First-principles data

DFT (LDA) predicts that CeB6 [No. 221] has a total magnetic moment per atom of 0.07 Bohr magnetons per atom.
BEEF-vdW gives NbSe3 [No. 11] a total magnetic moment per atom of 0.00 Bohr magnetons per atom.
r²SCANh predicts that USi3 [No. 221] (remark: in its own antiferromagnetic order) has a total magnetic moment per atom of 0.00 Bohr magnetons per atom.
RPBE gives Heusler Co2TiGa a total magnetic moment per atom of 0.25 Bohr magnetons per atom. In experiments on it, the saturation moment per atom is 0.1875 μB.
HSEsol predicts that B19 TiPt [No. 51] (remark: in its own antiferromagnetic order) has a total magnetic moment per atom of 0.00 Bohr magnetons per atom.
RPBE predicts that MnPS3 [No. 12] (remark: it relaxed far from the starting structure; in its own antiferromagnetic order) has a total magnetic moment per atom of 0.00 Bohr magnetons per atom.
revTPSS predicts that C15 ZrCo2 [No. 227] has a total magnetic moment per atom of 0.10 Bohr magnetons per atom.
r²SCAN+D4 gives β-Mo2N a total magnetic moment per atom of 0.00 Bohr magnetons per atom.
r²SCAN+D3 predicts that stannite Cu2CoSnS4 (remark: in its own antiferromagnetic order) has a total magnetic moment per atom of 0.00 Bohr magnetons per atom.
DFT-PBE gives blue bronze K3Mo10O30 a total magnetic moment per atom of 0.00 Bohr magnetons per atom.
BEEF-vdW predicts that Heusler Ru2MnGa [Fm-3m] (remark: in its own antiferromagnetic order) has a total magnetic moment per atom of 0.00 Bohr magnetons per atom.
DFT-r2SCAN gives EuPd2Si2 [No. 139] (remark: in its own antiferromagnetic order) a total magnetic moment per atom of 0.00 Bohr magnetons per atom.
AM05 predicts that VAu2 [Cmcm] (remark: in its own antiferromagnetic order) has a total magnetic moment per atom of 0.00 Bohr magnetons per atom.
r²SCAN+D4 gives FeB-type LaSi a total magnetic moment per atom of 0.22 Bohr magnetons per atom.
DFT-r2SCAN predicts that Cr5Ge3 [No. 140] (remark: in its own antiferromagnetic order) has a total magnetic moment per atom of 0.00 Bohr magnetons per atom.
B3LYP gives MnPt [P4/mmm] (remark: in its own antiferromagnetic order) a total magnetic moment per atom of 0.00 Bohr magnetons per atom.
RPBE gives calcite-type MnCO3 (remark: in its own antiferromagnetic order) a total magnetic moment per atom of 0.00 Bohr magnetons per atom.
BEEF-vdW gives perovskite KCoF3 (remark: in its own antiferromagnetic order) a total magnetic moment per atom of 0.00 Bohr magnetons per atom.
HSEsol gives NaOsO3 [Pnma] (remark: in its own antiferromagnetic order) a total magnetic moment per atom of 0.00 Bohr magnetons per atom.
SCAN gives crednerite (CuMnO2) (remark: in its own antiferromagnetic order) a total magnetic moment per atom of 0.00 Bohr magnetons per atom.
HSEsol predicts that GdCd4O(BO3)3 [Cm] (remark: in its own antiferromagnetic order) has a total magnetic moment per atom of 0.00 Bohr magnetons per atom.
rev-vdW-DF2 gives Ba2GdInTe5 [No. 36] (remark: in its own antiferromagnetic order) a total magnetic moment per atom of 0.00 Bohr magnetons per atom.
PBE0 gives EuBiW2O9 [No. 62] a total magnetic moment per atom of 0.46 Bohr magnetons per atom.
r²SCANh predicts that LiCuVO4 [No. 74] (remark: in its own antiferromagnetic order) has a total magnetic moment per atom of 0.00 Bohr magnetons per atom. In the lab, it shows a saturation moment per atom of 0.1643 μB (single crystal, in a saturating field, along c, 1.3 K, pulsed-field magnetisation).